Calculated properties

Calculations on TaMoN₂ (space group P4/mmm, no. 123) with SCAN (remark: doubtful: it includes the strain energy of another functional's geometry) yield a formation energy of -0.52 eV per atom. Calculations on ZrTiO₄ (space group I-4m2, no. 119) (ε_biax = +2% in the (001) plane) with DFT (PBE) yield a volume of 13.3 Å³ per atom. With DFT (LDA), we obtain for LaHgGa (space group P-6m2, no. 187) a density of states within about 0.2 eV of the Fermi level of 0.776 states/eV per atom and a mean Fermi velocity of 4.076 10⁵ m/s. With vdW-DF, we obtain for B2NP (space group P-6m2) a lowest optical phonon at the zone centre (negative if imaginary) of -254.4 cm⁻¹. Calculations on K₂AgSbBr₆ (space group Fm-3m, no. 225) with HSE06@PBE yield a computed band gap of 1.55 eV. With DFT (PBE), we obtain for YPbPO (space group P4/mmm, no. 123) a lowest optical phonon at the zone centre (negative if imaginary) of -225.6 cm⁻¹. Calculations on a nanosheet of As₂Te₃ with DFT (PBE) yield an ionization energy of 4.63 eV. Calculations on ZnSiN₂ (space group R3m, no. 160) (biaxially strained by +3% in the (10-10) plane, cell otherwise fixed) with hybrid DFT (HSE06) yield a computed smallest direct gap of 1.613 eV. With DFT (r2SCAN), we obtain for KBi₂TaO₆ (space group P4mm, no. 99) a computed smallest direct gap of 2.253 eV. With SevenNet-l3i5 (machine-learned potential), we obtain for cubic PbHfO₃ (space group Pm-3m, no. 221) (relaxed from Pm-3m) a volume of 14.4 Å³ per atom. Measurements on PbHfO3 (Pbam) find a volume of 13.97 Å³/atom (diffraction). Calculations on MgCd₂HgS₄ (space group Cm, no. 8) with HSE06@PBE yield a computed smallest direct gap of 2.034 eV. Calculations on TiWCo₄ (space group F-43m, no. 216) (ε = -3% along [110], all other strain components zero) with DFT (PBE) (remark: doubtful) yield an energy relative to the unstrained cell of 15.53 meV/atom.